Computed values

## Cd2MnO3 (P6_3mc, #186)
r2SCAN results
remark: not the ground state; doubtful: two programs disagree under PBEsol
largest spin moment on one atom: 4.130 μB

## Na2NiBr5 (I4mm)
PBE0 results
largest spin moment on one atom: 1.078 μB

## Mn2AlSi (P4/mmm, #123)
HSE06 results
remark: doubtful: the cells may be in different spin or electronic states, so their differences needn't come from the stated change
largest spin moment on one atom: 1.591 μB

## Rb2FeBr4 (I4/mmm, #139)
r2SCAN+rVV10 results
remark: not the ground state
largest spin moment on one atom: 3.642 μB

## VZnSe2 (P-4m2, #115), on the lattice of VMnSe2
HSE06+D3(BJ) results
largest spin moment on one atom: 2.457 μB

## alpha-bismuth ferrite, +2% biaxial strain in the (10-10) plane
AM05 results
largest spin moment on one atom: 3.658 μB
experiment: unstrained BiFeO3 (perovskite, R3c): ordered moment 3.7 μB (for Fe, neutron diffraction)

## wolframite-type NiMoO4 (P2/c), +1% biaxial strain in the (010) plane
optB88-vdW results
remark: not the ground state
largest spin moment on one atom: 1.524 μB
experiment: unstrained NiMoO4 (C2/m): ordered moment 1.45 μB (for Ni, 1.5 K, neutron powder diffraction)

## AcCuTeO6 (P312, #149)
AM05 results
largest spin moment on one atom: 0.871 μB

## BaInFeF6 (P3m1, #156)
HSE06 results
largest spin moment on one atom: 4.250 μB

## wolframite nickel tungstate, -0.75% biaxial strain in the (010) plane
SCAN+rVV10 results
remark: not the ground state
largest spin moment on one atom: 1.686 μB
experiment: NiWO4 (P2/c): ordered moment 2.25 μB (for Ni, by neutron diffraction, on a single crystal)

## ordered MnS0.2Se0.6Te0.2 (R3m, #160)
r2SCAN+rVV10 results
remark: not the ground state
largest spin moment on one atom: 4.562 μB

## Ba2IrPdO6 (Fm-3m, #225)
PBEsol+U results
remark: not the ground state; doubtful: a missing or small moment may come from starting with too little spin, or none
largest spin moment on one atom: 0.000 μB